Simulation summary

orthorhombic HfZrNb2O8 (No. 38), (001) biaxial strain, ε_∥ = +2%, ε_⊥ = 0 by PET-MAD-S 1.6 (machine-learned potential) → energy relative to the unstrained cell 16.17 meV/atom, mean in-plane stress, positive in tension 11.66 GPa
cubic SrTiO3 (No. 221), ε_[110] = +1.6%, uniaxial by rigid-ion Morse (force field) → volume 12.2 Å³/atom [experimental value: unstrained SrTiO3 (Pm-3m): volume 11.91 Å³/atom (diffraction)]
Mo2CrN3 (Cmc21), -1.2% biaxial strain in the (001) plane by LDA → density of states within about 0.4 eV of the Fermi level 0.610 states/eV per atom
rhombohedral Zn2SnGeO6 (No. 146), (10-10) biaxial strain, ε_∥ = +1.6%, ε_⊥ = 0 by HSE06@PBE → calculated band gap 2.90 eV
tetragonal IrPtSi4 (No. 123) by PBE → volume 15.9 Å³/atom
rhombohedral GaNbC2 (No. 160) by r2SCAN+rVV10 → volume 13.4 Å³/atom
tetragonal SiTeH2 (No. 123) by PET-OMAD-S (machine-learned potential) → lowest optical phonon at the zone centre (negative if imaginary) -50.40 cm⁻¹
Heusler CrFe2Al by WC → volume 11.1 Å³/atom
HFeS2 (Cmcm) by PET-OMat-S (machine-learned potential) → formation energy -0.21 eV/atom
rhombohedral Hg5S3Se2 (No. 160), (0001) biaxial strain, ε_∥ = +2%, ε_⊥ = 0 by Stillinger-Weber (force field) → energy relative to the unstrained cell 8.909 meV/atom, mean in-plane stress, positive in tension 2.625 GPa
cubic ScTe (No. 225) by LDA (remark: without LO-TO splitting) → highest zone-center phonon 218 cm-1
monoclinic PdNi3Sn2Si2 (No. 6), (001) biaxial strain, ε = -0.5% by PET-OMAD-S (machine-learned potential) → energy relative to the unstrained cell 0.386 meV/atom, mean in-plane stress, positive in tension -0.819 GPa